DFT results

With DFT-PBEsol, we obtain for valentinite (Sb2O3) (+1.5% (001) biaxial strain) an a-axis length of 4.977 Å, a lattice parameter b of 12.45 Å, a c-axis length of 5.371 Å, a theoretical density of 5.820 g/cm3, a nearest-neighbor distance averaged over all atoms of 2.020 Å and a minimum first-shell distance around Sb of 2.008 Å. Measurements on Sb2O3 (Pccn) find a = 4.911, b = 12.464, c = 5.412 Å (diffraction, on the paper's own axes). Measurements on unstrained Sb2O3 (orthorhombic, Pccn) find a density of 5.7 g/cm³ (approximate). With DFT-PBE, we obtain for the scandium gallium aluminum oxide ScGa2AlO6 (No. 146) (uniaxial [11-20] strain of -0.5%) an a-axis length of 5.095 Å, a c-axis length of 13.60 Å, a theoretical density of 5.029 g/cm3, a nearest-neighbor distance averaged over all atoms of 1.938 Å, a minimum first-shell distance around O of 1.901 Å and a maximum first-shell bond length around oxygen of 2.209 Å. With PBE+D3(BJ), we obtain for Mo2S2SeTe (No. 156) (uniaxial [0001] strain of -1%) an a-axis length of 3.263 Å, a c-axis length of 12.51 Å, a theoretical density of 6.660 g/cm3, a nearest-neighbor distance averaged over all atoms of 2.499 Å, a minimum first-shell distance around Mo of 2.425 Å and a maximum first-shell bond length around molybdenum of 2.695 Å. With PBE+D3(BJ), we obtain for the molybdenum rhenium sulfide Mo3ReS8 (No. 187) (-1% (0001) biaxial strain) an a-axis length of 3.114 Å, a c-axis length of 24.11 Å, a theoretical density of 5.990 g/cm3, a nearest-neighbor distance averaged over all atoms of 2.394 Å, a minimum first-shell distance around S of 2.392 Å and a maximum first-shell bond length around sulfur of 2.399 Å. With DFT-PBE, we obtain for Zn3S2Se (No. 21) (uniaxial [010] strain of -2.4%) an a-axis length of 3.859 Å, a lattice parameter b of 6.600 Å, a c-axis length of 8.932 Å, a theoretical density of 4.952 g/cm3, a nearest-neighbor distance averaged over all atoms of 2.414 Å and a minimum first-shell distance around S of 2.399 Å. With DFT-PBE, we obtain for HfTi3Si3Ge (No. 6) (uniaxial [001] strain of -1%) an a-axis length of 5.114 Å, a lattice parameter b of 3.724 Å, a c-axis length of 6.625 Å, a theoretical density of 6.304 g/cm3, a nearest-neighbor distance averaged over all atoms of 2.540 Å and a minimum first-shell distance around Si of 2.422 Å. With DFT (LDA), we obtain for cubic perovskite CsPbF3 an a-axis length of 4.718 Å, a theoretical density of 6.281 g/cm3 and a nearest-neighbor distance averaged over all atoms of 2.554 Å. Measurements on CsPbF3 (Pm-3m) find a = 4.803 Å (298 K, neutron powder diffraction) and a density of 6 g/cm³. With PBE+D3(BJ), we obtain for WMoS3Te (No. 156) an a-axis length of 3.228 Å, a c-axis length of 12.51 Å, a theoretical density of 7.410 g/cm3 and a nearest-neighbor distance averaged over all atoms of 2.460 Å. With r2SCAN+rVV10, we obtain for AlBP2 (No. 164) an a-axis length of 3.194 Å, a c-axis length of 12.50 Å, a theoretical density of 2.999 g/cm3 and a nearest-neighbor distance averaged over all atoms of 2.183 Å. With DFT-PBEsol, we obtain for the hafnium zirconium oxide Hf3Zr3O2 (No. 5) (+1% (001) biaxial strain) an a-axis length of 9.700 Å, a lattice parameter b of 5.603 Å, a c-axis length of 5.079 Å, a theoretical density of 10.12 g/cm3, a nearest-neighbor distance averaged over all atoms of 2.236 Å and a minimum first-shell distance around O of 2.223 Å. Calculations on the europium lead telluride EuPbTe2 (No. 166) with DFT-PBE yield an a-axis length of 4.647 Å, a c-axis length of 22.85 Å, a theoretical density of 7.159 g/cm3 and a nearest-neighbor distance averaged over all atoms of 3.285 Å. With DFT (r2SCAN), we obtain for Ta3Si5 (P4/mmm) an a-axis length of 4.020 Å, a c-axis length of 7.390 Å, a theoretical density of 9.500 g/cm3, a nearest-neighbor distance averaged over all atoms of 2.720 Å, a minimum first-shell distance around Ta of 2.710 Å and a maximum first-shell bond length around tantalum of 2.843 Å. With DFT (LDA), we obtain for the iron chromium selenide FeCr2Se4 (No. 12) (+3% (010) biaxial strain) an a-axis length of 12.47 Å, a lattice parameter b of 3.151 Å, a c-axis length of 6.086 Å, a theoretical density of 7.329 g/cm3, a nearest-neighbor distance averaged over all atoms of 2.360 Å and a minimum first-shell distance around Se of 2.338 Å. In the lab, unstrained FeCr2Se4 (monoclinic, NiAs-related, C2/m) shows a density of 5.71 g/cm³ (X-ray). Calculations on intermetallic BaZrNi8Sn2 (No. 65) (uniaxial [100] strain of -2.25%) with DFT-PBE yield an a-axis length of 4.995 Å, a lattice parameter b of 9.021 Å, a c-axis length of 8.383 Å, a theoretical density of 8.226 g/cm3, a nearest-neighbor distance averaged over all atoms of 2.551 Å and a minimum first-shell distance around Zr of 2.777 Å. With DFT-PBE, we obtain for intermetallic AgCu2Al2 (No. 160) an a-axis length of 2.828 Å, a c-axis length of 31.84 Å, a theoretical density of 6.526 g/cm3 and a nearest-neighbor distance averaged over all atoms of 2.628 Å. With DFT-PBE, we obtain for K2ReF4Cl2 (P4/mmm) an a-axis length of 4.330 Å, a c-axis length of 10.74 Å, a theoretical density of 3.392 g/cm3 and a nearest-neighbor distance averaged over all atoms of 2.488 Å.